Calculated properties

1. BaLaTe4 [C2/m]: r2SCAN+rVV10 rms displacement at 298 K (Ba, a) 0.115 Å, rms displacement at 298 K (Ba, b) 0.108 Å, rms displacement at 298 K (Ba, c) 0.124 Å, rms displacement at 298 K (La, a) 0.111 Å, rms displacement at 298 K (La, b) 0.092 Å, rms displacement at 298 K (La, c) 0.117 Å
2. CaGaO(BO3) [Ccc2], p-type transport: r2SCAN with spin–orbit coupling (remark: The holes are so heavy that they may hop rather than move in bands, which the calculation assumes) Seebeck coefficient at 600 K (doping 1e+18 per cm³) 870 μV/K, Seebeck coefficient at 600 K (doping 1e+19 per cm³) 671 μV/K, Seebeck coefficient at 600 K (doping 1e+20 per cm³) 473 μV/K, Seebeck coefficient at 600 K (doping 1e+21 per cm³) 273 μV/K
3. Ba(OH)2·H2O [Pmc21]: r2SCAN and r2SCAN+rVV10 largest Pockels coefficient 0.69 pm/V, largest n3r 3.03 pm/V, largest n3r over the permittivity along the field 0.40 pm/V
4. CaTiWO6 [P-31c], electrons in the conduction band: r2SCAN with spin–orbit coupling (remark: The electrons are so heavy that they may hop rather than move in bands, which the calculation assumes) Seebeck coefficient at 300 K (doping 1e+18 per cm³) -826 μV/K, Seebeck coefficient at 300 K (doping 1e+19 per cm³) -628 μV/K, Seebeck coefficient at 300 K (doping 1e+20 per cm³) -430 μV/K, Seebeck coefficient at 300 K (doping 1e+21 per cm³) -242 μV/K
5. Cu2GeO3 [Cc]: DFT-r2SCAN static dielectric constant 11
6. CuFeSe2 [P-42m], at 300 K: DFT-r2SCAN cubic forces at classical thermal displacements percent of harmonic 23, four phonon percent of heat carrying phonons scattering 16, tunnelling percent of conductivity 3
7. PrPdIn [P-62m]: DFT-r2SCAN superconducting gap without 4f moments 1.4 meV, gap spread without 4f moments 35 %, London penetration depth without 4f moments 82 nm, coherence length without 4f moments 22 nm, Sommerfeld coefficient with phonon enhancement 17 mJ/(K² mol of formula units), states of both spins at Fermi level 1.16 per eV per atom
8. SnS [P212121], T/K = 300: r2SCAN+rVV10 lattice thermal conductivity (a) 1.7 W/(m K), lattice thermal conductivity (b) 1.2 W/(m K), lattice thermal conductivity (c) 1.2 W/(m K); vs experiment: SnS (Pnma): thermal conductivity 1.23 W/(m K) (polycrystal, 295 K, less the electrons' part, laser flash), thermal conductivity 3.03 W/(m K) (single crystal, 298 K, lattice part, before Se alloying)
9. CaLaFeCrO6 [Pc]: r2SCAN+U and HSE06 largest shear thickness coupling k2 0.6 %, largest clamped film e31f 0.72 C/m², largest harvesting figure 1.7 GPa
10. MnAs2O4 [P42/mbc]: r2SCAN+U (remark: without LO-TO splitting) highest zone-center phonon 820 cm⁻¹
11. BaNpO4(OH)·H2O [P-1]: DFT-r2SCAN mean on site force constant (Ba) 94 N/m, mean on site force constant (Np) 883 N/m, mean on site force constant (O) 271 N/m, mean on site force constant (H) 266 N/m
12. AgGaS2 [Pna21]: DFT-r2SCAN elastic constant (C44) 21.0 GPa, elastic constant (C55) 17.5 GPa, elastic constant (C66) 19.0 GPa
13. Al2CO [R-3m], electrons: HSE06 with spin–orbit coupling Seebeck coefficient at 600 K (doping 1e+18 per cm³) -437 μV/K, Seebeck coefficient at 600 K (doping 1e+19 per cm³) -244 μV/K, Seebeck coefficient at 600 K (doping 1e+20 per cm³) -87 μV/K
14. Hf3GeO8 [P-43m]: DFT-r2SCAN (remark: without LO-TO splitting) highest zone-center phonon 761 cm⁻¹
15. 2H-BaNiO3 [P63/mmc], electrons: r2SCAN+U with spin–orbit coupling highest power factor over relaxation time (300 K) 28 ×10¹⁰ W/(m K² s), highest power factor over relaxation time (600 K) 39 ×10¹⁰ W/(m K² s), highest power factor over relaxation time (900 K) 39 ×10¹⁰ W/(m K² s)
16. CuCoSnS4 [Imma]: DFT-r2SCAN vibrational free energy (50 K) 43 meV/atom, vibrational free energy (100 K) 41 meV/atom, vibrational free energy (200 K) 28 meV/atom, vibrational free energy (298 K) 5 meV/atom, vibrational free energy (600 K) -106 meV/atom, vibrational free energy (1000 K) -311 meV/atom